First-principles data

InGaAl2O6 in Cm, +3% biaxial strain in the (010) plane by PBEsol → electron effective mass m* 0.28 m_0
CSi₂ in P3m1 by PBE → D(E) averaged from about 0.2 eV below to about 0.2 eV above EF 0.190 states/eV per atom
intermetallic Li₃Zn in Fm3̄m by PBE → volume 16.5 Å3/atom
yttrium vanadium boride (YVB₄) in Pbam by PBE → ΔEf -0.71 eV atom⁻¹
PbRuO4 in Cmmm, at 4 GPa by LDA → D(E) averaged from about 0.4 eV below to about 0.4 eV above EF 0.593 states/eV per atom, maximum local spin moment 0.859 μB
yttrium scandium aluminum nitride (YScAl₂N₄) in Pmm2, Pmm2 ordered phase, 62% dissimilar pairs by SevenNet-0 (machine-learned potential) → volume 11.8 Å3/atom
Si₈C₅Ge₃ in Pm by SevenNet-l3i5 (machine-learned potential) → bulk elastic modulus 125 GPa
Zn₄S₃O in P3m1, +2% biaxial strain in (0001), no Poisson relaxation by MACE-MPA-0 (machine-learned potential) → E_strained − E_unstrained 7.329 meV per atom, half-trace of the in-plane stress tensor (compression negative) 3.046 GPa
WTaCN in Pmm2, [001] axis strained uniaxially by +3% by r2SCAN → D(E) averaged from about 0.2 eV below to about 0.2 eV above EF 0.087 states/eV per atom
cubic dimanganese trioxide by PET-OMat-S (machine-learned potential) → volume 11.1 Å3/atom; vs measured: volume = 10.43 Å³/atom (diffraction)
intermetallic RuIrNiCu in Pmm2, [100] axis strained uniaxially by -1.5% by PET-OMat-S (machine-learned potential) → volume 12.8 Å3/atom
B2 AgMg in Pm3̄m by PBE → bulk elastic modulus 65 GPa; vs measured: bulk modulus = 65.5 GPa (beta', single crystal, 300 K, from single-crystal elastic constants)
SnBrI in P3m1 by rev-vdW-DF2 → GH 7.52 GPa, Young's modulus E in the Hill approximation 19.38 GPa, elastic stiffness constant C11 30.73 GPa, elastic stiffness constant C12 9.97 GPa, elastic stiffness constant C13 10.14 GPa
vanadium tungsten nitride (VWN₂) in R3̄m, under an applied pressure of 10 GPa by LDA (remark: doubtful) → D(E) averaged from about 0.2 eV below to about 0.2 eV above EF 0.753 states/eV per atom, Fermi-surface average of vF 3.732 10⁵ m/s
Tl₅Cl₄I in P4/mmm by HSE03 → calculated VBM–CBM gap 2.73 eV
MoWSe₃Te, ultrathin sheet, in-plane uniaxial ε = -0.75%, ⊥ shortest lattice translation by RPBE (remark: doubtful) → E_vac − E_CBM 3.83 eV
molybdenum rhenium sulfide (MoReS₄) in P6̄m2, under an applied pressure of 6 GPa by LDA → volume 15.3 Å3/atom
Sn5C3 in P-43m by PET-OMat-S (machine-learned potential) → bulk elastic modulus 78 GPa
GeSnSSe in R3m, biaxial ε∥ = +1%, (0001) plane by PBEsol (remark: doubtful: the gap is so narrow that the bands may be crossed or inverted) → calculated VBM–CBM gap 0.14 eV
galena (PbS) in Fm-3m, -0.75% uniaxial strain along [001] by PET-OMat-S (machine-learned potential) → volume 26.9 Å3/atom; vs measured: unstrained PbS (Fm-3m): volume = 25.86 Å³/atom (120 K, diffraction)
beta-TaNO in P21/c, +1.6% biaxial strain in the (010) plane, other dimensions held by PBE → calculated VBM–CBM gap 1.90 eV; vs measured: unstrained TaNO (P21/c): band gap = 2.29 eV
cadmium mercury selenide (Cd₃HgSe₄) in P3m1 by PET-OMAD-S (machine-learned potential) → ΔEf -0.47 eV atom⁻¹
SnGe₃Te₄ in R3m by PBEsol (remark: without LO-TO splitting) → ω_max(Γ) 132 cm-1
CdZnS2 in P3m1 by PBE → ΔEf -0.71 eV atom⁻¹